Calculated properties

Q: What does MACE-MPA-0 (machine-learned potential) give for PdNi5Te3Se5 in Cm?
A: The incompressibility is 86 GPa.

Task: estimate the r2SCAN result for Sb_Pb in tetragonal PbAu₂Y₂ in P4₂/mnm (1 out of 8).
Answer: substitution energy E_sub -0.4 eV

Task: estimate the HISS result for monoclinic NpSeO₅ in P2₁/m.
Answer: largest local spin magnetic moment μ_spin 0.834 μ_B

Task: estimate the PET-MAD-S 1.6 (machine-learned potential) result for Hg_Ga in tetragonal ordered In₀.₂Ga₀.₈Sb in I4̄ (1 out of 12).
Answer: substitution energy E_sub 0.8 eV

Task: estimate the PBEsol result for a (001)-oriented surface of roterbärite (BiPdCuSe₃) (slab thickness = 20.0 Å).
Answer: calculated E_gap 0.4 eV

Task: estimate the r2SCAN result for hexagonal Sn₂Ta in P6₄22.
Answer: formation enthalpy 0.1 eV per atom

Q: What does HSE06 give for tetragonal RuMnLaP₂ in I4̄m2?
A: The density of states N(E) averaged over approximately EF ± 0.2 eV is 0.396 states/eV per atom.

Task: estimate the MACE-MPA-0 (machine-learned potential) result for hexagonal In₅PdDy₃ in P6̄2m.
Answer: volume 25 Å3/atom

Task: estimate the PET-MAD-S 1.6 (machine-learned potential) result for the (100) surface of Cu3Ge in I4/mmm (14.7 Å film).
Answer: surface energy per unit area 1.3 J m-2

Q: What does HSE06 give for As_Se (site 2 of 2) in monoclinic ordered MgSe₀.₅Te₀.₅ in Cm (1 out of 12)?
A: The calculated largest energy gap near the Fermi level is 1.720 eV, the calculated energy gap between occupied and unoccupied states is 1.073 eV, the cell spin magnetic moment is 1 μ_B and the largest local spin magnetic moment μ_spin is 0.445 μ_B.

Q: What does PBEsol give for tetragonal CoScBN in P4/nmm?
A: The formation enthalpy is -1.2 eV per atom.

Q: What does PBEsol give for Be_Ni in L12 Ni₃Ge (1 out of 24)?
A: The density of states N(E) averaged over approximately EF ± 0.4 eV is 0.496 states/eV per atom.

Task: estimate the SOGGA result for the (112̄0) rhombohedral CuNi₂Y surface in R3̄m (slab thickness = 6.1 Å).
Answer: electron work function 4.1 eV

Q: What does HSE06 give for tetragonal AlGa₄Zn₃Ca₂ in P4̄m2 (remark: doubtful)?
A: The density of states N(E) averaged over approximately EF ± 0.4 eV is 0.237 states/eV per atom.

Q: What does HSE06 give for monoclinic CoNi in P2/m (remark: doubtful: it includes the strain energy of another functional's geometry)?
A: The formation enthalpy is -0.1 eV per atom.

Q: What does HSE06 give for triclinic Au₅Ir in P1̄?
A: The density of states N(E) averaged over approximately EF ± 0.4 eV is 0.284 states/eV per atom and the electron spin polarization in an energy window around EF is -3.02 %.

Q: What does PBEsol give for α-quartz germanium(IV) oxide in P3₁21?
A: The volume is 14 Å3/atom.
When it is measured, the volume is 13.54 Å³/atom (298 K, diffraction).

Q: What does MS-PBEl give for trigonal Al₂FeLa₃O₉ in P3̄m1?
A: The calculated energy gap between occupied and unoccupied states is 1.232 eV.

Task: estimate the LDA result for P substituting for Sn (next to 2 Si and 2 Sn) in Sn3Ge8Si in Pmm2 (1 in 12) (remark: doubtful: it includes the strain energy of another functional's geometry).
Answer: substitution energy E_sub 0.0 eV

Q: What does r2SCAN+D3(BJ) give for Mo_W (site 1 of 3) in trigonal W₃TaS₅Se₃ in P3m1 (1 out of 9)?
A: The substitution energy E_sub is -0.2 eV.

Q: What does MEAM (force field) give for orthorhombic AlPt₅ in Cmmm?
A: The volume is 15 Å3/atom.

Q: What does HSE06 give for a thin (100)-oriented layer of TaTiSi (slab thickness of about 11 Å, indexed in the ordered cell, Ti atoms nearest the surface replaced with Nb)?
A: The electron work function is 4.2 eV.

Q: What does LDA give for orthorhombic Mg₂Ba₂SiGe in Pmc2₁?
A: The E_mix (ref. BaMgSi and BaMgGe, both Pnma) is 0.051 meV/atom.

Task: estimate the PBEsol result for trigonal Li₂TeF₆ in P312.
Answer: directional harmonic mean hole mass ⟨1/mh*⟩⁻¹ 2.144 mₑ, modulus of rigidity (Hill average) 15.02 GPa, E_Hill 39.89 GPa, elastic stiffness coefficient c11 71.03 GPa, elastic stiffness coefficient c12 32.52 GPa and elastic stiffness coefficient c13 23.10 GPa

Q: What does WC give for Nb_La in orthorhombic perovskite lanthanum gallium oxide (1 out of 8)?
A: The cell spin magnetic moment is 2 μ_B and the largest local spin magnetic moment μ_spin is 1.357 μ_B.

Q: What does HSE06 give for Rb2MgCl2Br2 in I4/mmm?
A: The calculated largest energy gap near the Fermi level is 5.608 eV and the calculated energy gap between occupied and unoccupied states is 5.608 eV.

Task: estimate the optB86b-vdW result for Te_Se in beta-indium(II) selenide (1 out of 16).
Answer: calculated largest energy gap near the Fermi level 0.378 eV and calculated energy gap between occupied and unoccupied states 0.378 eV
In the lab, undoped InSe (P63/mmc) shows a band gap of 1.28 eV.

Q: What does PBEsol give for RbWCl6 in R-3m?
A: The volume is 27 Å3/atom.

Task: estimate the PBEsol result for the (112̄0) rhombohedral NiB₄ surface in R3̄m (slab thickness = 7.2 Å).
Answer: density of states N(E) averaged over approximately EF ± 0.2 eV 0.183 states/eV per atom

Task: estimate the r2SCAN result for the (110) tetragonal ordered InP₀.₅As₀.₅ surface in P4/mmm (slab thickness = 13.9 Å).
Answer: calculated E_gap 0.0 eV

Q: What does LDA give for the (001) monoclinic ordered InAs₀.₆Sb₀.₄ surface in C2/m (slab thickness = 13.1 Å)?
A: The electron work function is 4.5 eV.

Task: estimate the PBEsol+D3(BJ) result for Ca4PbGeO8 in Cmmm (remark: doubtful: it includes the strain energy of another functional's geometry).
Answer: E_mix (ref. Ca₂GeO₄ and Ca₂PbO₄, both I4/mmm) 13.31 meV/atom